Simulation summary

compound  symmetry  case  lab value  functional  calculated E_gap [eV]
VScSi2S2  P4mm, tetragonal  -  -  DFT (PBEsol)  0.00
stishovite (SiO2)  -  +0.75% shear deformation between [110] and [001]  unstrained SiO2 (P42/mnm): optical gap = 8.75 eV (single crystal, 290 K, optical absorption threshold)  GW (G0W0 from PBE)  7.86
GaIn3As4  Pm, monoclinic  in the unit cell of In3GaP4  unstrained GaIn3As4 (alloy, F-43m): band gap = 0.57 eV (13 K, photoluminescence)  DFT-LDA  0.15
GaSc3N4  R-3m, rhombohedral  -  -  DFT (PBE)  0.49